Ni₂PdIn₃ (space group Cmmm) by rSCAN -> average DOS within approximately ±0.2 eV of the Fermi level 0.475 states/eV per atom
ordered Mg₀.₅Zn₀.₅O (space group P6̄m2), uniaxially strained by -0.8% along [0001] by DFT-PBEsol -> lattice constant a 3.484 Å, c 4.247 Å, theoretical density 4.527 g/cm³, avg. NN distance rNN 2.011 Å, shortest O–X distance (X in the first shell) 2.011 Å, d_max from O to its first coordination shell 2.123 Å
Sn3PbSeS3 (space group Imma) by DFT-PBEsol -> theoretical bandgap energy 0.00 eV
Ba₂PbP₂ (space group Cmc2₁), fixed Ba₂PbAs₂ cell by DFT-PBEsol (remark: doubtful: the gap is so narrow that the bands may be inverted) -> electron band mass 0.39 m_0
NaCl-type ScSb, +2% uniaxial deformation along [001], cell otherwise fixed by DFT-PBE -> average DOS within approximately ±0.2 eV of the Fermi level 0.181 states/eV per atom, avg. Fermi velocity vF 6.868 10⁵ m/s
B₂TaNbO₈ (space group I4̄m2), uniaxially strained by +1% along [110] by MACE-MPA-0 (machine-learned potential) -> volume per atom 9.2 Å3/atom
GeSiAs₂Cl₂ (space group C2), (001) in-plane biaxial strain of +2.25%, no out-of-plane cell relaxation by PBE+D3 -> theoretical minimum direct band gap 1.330 eV
Cs2TlBiBr6 (space group Fm-3m), -2.25% biaxial strain in the (001) plane by DFT-PBE -> volume per atom 42.6 Å3/atom
CaMg₂Bi₂ (space group P3̄m1), (0001) biaxial strain, ε = -0.5% by DFT (r2SCAN) -> volume per atom 29.9 Å3/atom [measured: unstrained CaMg2Bi2 (P-3m1): volume = 29.57 Å³/atom (173 K, diffraction)]
ordered SnTe₁.₅S₀.₅ (space group R3̄m), fixed Sn₂Se₃S cell by DFT (r2SCAN) -> average DOS within approximately ±0.4 eV of the Fermi level 0.438 states/eV per atom
ordered Cd₀.₅Zn₀.₅Se (space group P6₃mc), (0001) in-plane biaxial strain of +3%, no out-of-plane cell relaxation by Stillinger-Weber (force field) -> softest optical mode frequency at q = 0 (negative if unstable) 44.53 cm^-1
Zr5C2N3 (space group I4/mmm) by MACE-MPA-0 (machine-learned potential) -> shear modulus (VRH average) 163.7 GPa, Young's modulus (Voigt–Reuss–Hill average) 405.0 GPa, elastic stiffness constant C11 466.4 GPa, elastic stiffness constant C12 165.9 GPa, elastic stiffness constant C13 132.6 GPa, elastic stiffness constant C33 512.6 GPa
BaZrPb₂Se₇ (space group Imma), under an applied pressure of 4.5 GPa by SevenNet-l3i5 (machine-learned potential) -> volume per atom 28.7 Å3/atom
Na6S5O (space group P31m) by RPBE -> electron band mass 0.37 m_0
SnP (space group I4mm), (001) biaxial strain, ε = -1% by DFT-PBE -> lattice strain perpendicular to the (001) planes 0.905 %
AuIn (space group Cmmm), at 6 GPa by DFT-PBEsol (remark: doubtful) -> avg. Fermi velocity vF 13.66 10⁵ m/s
BiRuLa₂O₆ (space group R3), under an applied pressure of 10 GPa by SCAN -> magnetization M 0.10 Bohr magnetons per atom
In₂MnFeO₆ (space group P6̄m2), +3.38% [0001]/[11̄00] shear strain by DFT (LDA) -> theoretical bandgap energy 0.00 eV
Sr₃VMoO₇ (space group I4mm) by DFT-PBE -> average DOS within approximately ±0.4 eV of the Fermi level 0.333 states/eV per atom, spin polarization near the Fermi level 30.68 %
Si2GeO6 (space group C222), -1% biaxial strain in the (100) plane by SevenNet-0 (machine-learned potential) -> energy difference ΔE with respect to the unstrained lattice 1.557 meV/atom, mean in-plane normal stress in the tension-positive convention -1.674 GPa
AuCu3-type YSn3 (space group Pm-3m) by WC (remark: doubtful) -> average DOS within approximately ±0.4 eV of the Fermi level 0.472 states/eV per atom
ordered Ge₀.₅Si₀.₅O₂ (space group Cmmm), under an applied pressure of 6 GPa by HSE06@PBE -> theoretical bandgap energy 4.96 eV
Ti2SSe3 (space group P3m1) by PBE+D3(BJ) -> formation energy -1.06 eV atom⁻¹
Heusler VCo₂Al by BLYP -> magnetization M 0.50 Bohr magnetons per atom [measured: saturation moment per atom = 0.412 μB (L2_1/B2, partial B2 disorder)]
TiAg (space group P4/nmm), fixed TiCu cell by DFT-PBEsol -> average DOS within approximately ±0.2 eV of the Fermi level 0.468 states/eV per atom, avg. Fermi velocity vF 4.776 10⁵ m/s, orientationally averaged unscreened plasma frequency 4.564 eV, basal-plane Drude plasma energy ħω_p 4.902 eV, Drude plasma frequency for light polarized along c 3.800 eV, orientation-averaged ρλ product 11.53 10⁻¹⁶ Ω m²
MgCdZn₄O₆ (space group P3m1), uniaxially strained by +0.5% along [11̄00] by HSE06@PBE -> theoretical minimum direct band gap 1.795 eV
In₂GaSb₃ (space group Imm2) by DFT-PBEsol -> softest optical mode frequency at q = 0 (negative if unstable) 39.79 cm^-1
TiSiO₄ (space group Cmmm) by r²SCAN+rVV10 -> hole conductivity effective mass (directional harmonic mean) 1.750 m_0
HfMoWTiO₈ (space group Pmmm), (100) biaxial strain, ε = -2% by PET-OMat-S (machine-learned potential) -> volume per atom 11.7 Å3/atom
ordered Hf₀.₅Zr₀.₅O₂ (space group I4̄m2), +4.5% [110]/[001] shear strain by PET-OMat-S (machine-learned potential) -> energy difference ΔE with respect to the unstrained lattice 2.449 meV/atom, shear component of the stress tensor 1.171 GPa
SiO2 (space group P6222), -2.25% uniaxial strain along [0001] by PBE0 -> theoretical bandgap energy 8.15 eV [measured: unstrained SiO2 (phase not stated): band gap = 8.6 eV (bulk)]
InB₇P₈ (space group Pmm2) by r²SCAN+D3(BJ) -> formation energy 0.11 eV atom⁻¹